Simulation summary

crystal	symmetry	system	experiment	functional	result
β′-AgZn	-	-	C44 54.8 GPa (ultrasonic pulse-echo data of Matsuo 1980)	DFT-r2SCAN	elastic stiffness c44 62.49 GPa; VRH Poisson's ratio 0.387
WPt$_3$	I4/mmm, tetragonal	biaxially strained by -1.5% in the (001) plane	-	EAM (force field)	volume per atom 16 Å^3/atom